Simulation summary

Q: What does DFT (r2SCAN) give for In(Sb) in tetragonal TiNb2Sb (titanium niobium antimonide) (space group P42/mmc) (1 in 8)?
A: The a-axis lattice constant is 5.251 Å, the c-axis length is 5.284 Å, the average bond length at the dopant site (12 nearest neighbors) is 2.965 Å and the ΔV/V (per-atom volumes) is 0.302 %.

Q: What does DFT (r2SCAN) give for NbSi7C8 (space group P-4m2)?
A: The a-axis lattice constant is 6.254 Å and the c-axis length is 4.443 Å.

Q: What does DFT-PBEsol give for rhombohedral Hf3Co8Cu intermetallic (space group R3m)?
A: The a-axis lattice constant is 4.737 Å and the c-axis length is 23.23 Å.

Task: estimate the DFT (r2SCAN) result for Sr2CuSi (space group R3m).
Answer: a-axis lattice constant 4.213 Å, c-axis length 24.59 Å, theoretical density 3.518 g cm⁻³, avg. NN distance rNN 2.824 Å and shortest interatomic distance 2.432 Å

Q: What does DFT (r2SCAN) give for Cd5STe4 (space group C2/m)?
A: The a-axis lattice constant is 14.14 Å, the cell parameter along the b axis is 4.203 Å, the c-axis length is 10.42 Å, the theoretical density is 6.827 g cm⁻³, the avg. NN distance rNN is 2.859 Å and the conventional unit cell angle β is 119.8 degrees.

Q: What does DFT (r2SCAN) give for monoclinic HfNb2C2 (hafnium niobium carbide) (space group C2/m)?
A: The a-axis lattice constant is 5.429 Å, the cell parameter along the b axis is 9.860 Å and the c-axis length is 3.227 Å.

Task: estimate the r2SCAN+rVV10 result for Sn substituting for Ge (site 2 of 3) in Ge3Sb2SeTe5 (space group P1) (1 in 9).
Answer: a-axis lattice constant 4.175 Å, cell parameter along the b axis 4.173 Å, c-axis length 21.34 Å, average bond length at the dopant site (3 nearest neighbors) 2.944 Å and ΔV/V (per-atom volumes) 1.216 %

Task: estimate the DFT (r2SCAN) result for monoclinic InGa5P6 (indium gallium phosphide) (space group P2).
Answer: a-axis lattice constant 5.524 Å, cell parameter along the b axis 5.527 Å and c-axis length 8.731 Å

Q: What does DFT (r2SCAN) give for C11b AlCr2 (space group I4/mmm)?
A: The a-axis lattice constant is 2.929 Å and the c-axis length is 8.637 Å.
Measurements on it find a = 3.005, c = 8.649 Å (C11b).

Q: What does DFT (r2SCAN) give for a nanosheet of HfSTe?
A: The a-axis lattice constant is 3.831 Å, the cell parameter along the b axis is 6.582 Å and the height difference Δz between the highest and lowest atoms is 3.627 Å.

Task: estimate the DFT-PBEsol result for a (100) film of Cr5Mn (about 13 Å thick ({100} on the underlying cubic axes)) (remark: doubtful).
Answer: a-axis lattice constant 2.804 Å, cell parameter along the b axis 5.609 Å, avg. NN distance rNN 2.401 Å and height difference Δz between the highest and lowest atoms 11.16 Å

Task: estimate the DFT (r2SCAN) result for trigonal InGaAl6N8 (indium gallium aluminum nitride) (space group P3m1).
Answer: a-axis lattice constant 3.164 Å and c-axis length 20.53 Å

Q: What does DFT (r2SCAN) give for tetragonal YScZn6 intermetallic (space group P4/mmm)?
A: The a-axis lattice constant is 4.547 Å and the c-axis length is 6.450 Å.

Q: What does DFT (r2SCAN) give for tetragonal MnFeGa2 intermetallic (space group P4/mmm)?
A: The a-axis lattice constant is 3.752 Å and the c-axis length is 3.836 Å.

Q: What does DFT-PBEsol give for Pr2NBi (space group P4/nmm)?
A: The a-axis lattice constant is 4.619 Å, the c-axis length is 9.086 Å, the theoretical density is 8.649 g cm⁻³, the avg. NN distance rNN is 2.517 Å and the shortest interatomic distance is 2.170 Å.
In the lab, it shows a = 4.718, c = 9.295 Å.

Q: What does DFT (r2SCAN) give for rhombohedral CdInSbSe (space group R3m)?
A: The a-axis lattice constant is 4.515 Å and the c-axis length is 21.86 Å.